Compound; Symmetry; System; Theory; Remark; Result; measured
rhombohedral Li2TaAsO6; R3, #146; -; PBE; -; volume 9.8 Å³ per atom; -
cubic Ta2MoHg; Fm-3m, #225; -; LDA; -; volume 17.1 Å³ per atom; -
LuLaTe6; -; two-dimensional crystal, +1.5% biaxial strain in its plane; PBEsol; -; calculated electronic band gap 0.00 eV; -
orthorhombic CdMnTe2; Cmmm, #65; +2% biaxial strain in the (100) plane; PBEsol; -; net magnetization 0.00 μB/atom; -
trigonal ordered GaTe0.75S0.25; P3m1, #156; -1% biaxial strain in the (0001) plane; PET-OMat-S+D3(BJ) (machine-learned potential); -; min. optical phonon freq. at Γ (imag. as negative) 18.52 cm^-1; -
monoclinic PdCo3GeSi3; Pm, #6; -; PBE; -; "calculated density 7.084 g cm⁻³; average nearest-neighbor distance ⟨d_NN⟩ 2.312 Å; a 5.331 Å; b lattice parameter 3.193 Å; unit cell dimension c 6.060 Å; interaxial angle β in the conventional cell 90.50 deg"; -
orthorhombic BaSrRu2O6; Imm2, #44; -2% biaxial strain in the (001) plane; LDA; doubtful; net magnetization 0.15 μB/atom; -
monoclinic SnHgZnO3; Cm, #8; at 8 GPa; PET-OMat-S (machine-learned potential); -; volume 13.4 Å³ per atom; -
monoclinic W2Mo2S7Se; Pm, #6; -3% uniaxial strain along [010], other dimensions held; PBE+D3(BJ); doubtful; conduction-band effective mass 0.55 mₑ; -
tetragonal NiCu2Zn; P4/mmm, #123; -; revPBE; -; "electronic density of states near the Fermi level (within about 0.2 eV) 0.289 states/eV per atom; average Fermi velocity 6.228 10⁵ m/s"; -
trigonal HgTe (mercuric telluride); P3221, #154; -; PET-MAD-S 1.6+D3(BJ) (machine-learned potential); -; "VRH shear modulus G 12.69 GPa; modulus of elasticity (Hill average) 31.81 GPa; elastic tensor component C11 34.23 GPa; elastic tensor component C12 7.36 GPa; elastic tensor component C13 18.41 GPa; elastic tensor component C33 44.69 GPa"; HgTe (F-43m): shear modulus = 14.7 GPa, Young's modulus = 39.4 GPa (290 K, Hill average from single-crystal stiffnesses)
MgCu2-type Al2La; -; -; PBEsol; -; electronic density of states near the Fermi level (within about 0.2 eV) 0.642 states/eV per atom; -
tetragonal HfSc2Fe; P4/mmm, #123; -; PET-OMat-S (machine-learned potential); -; min. optical phonon freq. at Γ (imag. as negative) 96.76 cm^-1; -
orthorhombic GeO (germanium(II) oxide); Cmc21, #36; -; LDA; -; volume 13.7 Å³ per atom; -
tetragonal Sr2MnFeO6; P4/mmm, #123; -; LDA; -; net magnetization 0.63 μB/atom; -
orthorhombic perovskite barium titanium oxide; -; -; PBEsol; -; ΔH_f -3.22 eV atom⁻¹; BaTiO3 (tetragonal, P4mm): formation enthalpy = -1641 kJ/mol, or -3.402 eV/atom
tetragonal Sr2HfTiO6; P4/m, #83; -; PBE; without LO-TO splitting; highest Γ-point phonon frequency 771 cm^-1; -
tetragonal Ba2NbTiO6; P4/mmm, #123; +1% biaxial strain in the (110) plane; PBEsol; -; volume 13.3 Å³ per atom; -
IrCo3; Cmmm; +1.5% biaxial strain in the (001) plane; PBEsol; -; "a 5.140 Å; b lattice parameter 7.182 Å; unit cell dimension c 2.540 Å; calculated density 13.07 g cm⁻³; average nearest-neighbor distance ⟨d_NN⟩ 2.540 Å; minimum first-shell distance around Ir 2.540 Å"; -
VNbO4; P21; spins alternating (001) planes; PBE; -; volume 11.2 Å³ per atom; -
orthorhombic GeSi5; Imm2, #44; -; GW (G0W0 from PBEsol); -; calculated minimum vertical band gap 1.519 eV; -
InN (indium(III) nitride); -; -; PW91; without LO-TO splitting; highest Γ-point phonon frequency 529 cm^-1; InN (F-43m): highest zone-centre phonon = 457 cm⁻¹ (film, Raman scattering)
Na2ZnBr4; Pnma; -; PBEsol; -; calculated electronic band gap 3.76 eV; -
TaTiO4; Cmmm; -; r2SCAN+rVV10; doubtful: it includes the strain energy of another functional's geometry; ΔH_f -3.19 eV atom⁻¹; -
rhombohedral SnZnTe2; R-3m, #166; at 2 GPa; PBEsol; -; "a 4.141 Å; unit cell dimension c 20.53 Å; calculated density 7.176 g cm⁻³; average nearest-neighbor distance ⟨d_NN⟩ 2.889 Å; minimum first-shell distance around Te 2.833 Å; first-shell Te bond distance (max.) 3.055 Å"; -
CuPt-ordered GaAlAs2; R3m; +3.6% uniaxial strain along [0001]; PBE; -; calculated electronic band gap 0.48 eV; -
monoclinic HfMn3Fe3SiGe5; P2, #3; -0.8% biaxial strain in the (100) plane; AM05; -; "electronic density of states near the Fermi level (within about 0.4 eV) 0.723 states/eV per atom; spin polarization near E_F -25.71 %; largest on-site spin moment 1.706 μ_B"; -
hexagonal Sr2Pd5Cd5; P-6m2, #187; -1.2% biaxial strain in the (0001) plane; PBE; -; "electronic density of states near the Fermi level (within about 0.4 eV) 0.410 states/eV per atom; E(ε) − E(0) 2.572 meV atom⁻¹; average in-plane stress (σ_xx + σ_yy)/2 (tensile > 0) -1.481 GPa"; -
monoclinic YAlSi2O7; C2, #5; -; MACE-MPA-0 (machine-learned potential); -; volume 11.3 Å³ per atom; -
Y2InPb5; I4/mmm; -; PBE; -; "calculated density 9.611 g cm⁻³; average nearest-neighbor distance ⟨d_NN⟩ 3.420 Å; a 6.941 Å; unit cell dimension c 9.529 Å; average distance from the Pb site to its 12 nearest neighbors 3.437 Å"; -
hexagonal In2Bi; P6/mmm, #191; -; LDA; -; average Fermi velocity 9.110 10⁵ m/s; -
tetragonal Ba2TiPbO6; I4/m, #87; on the lattice of Ba2ZrPbO6; HSE06; -; calculated minimum vertical band gap 2.259 eV; -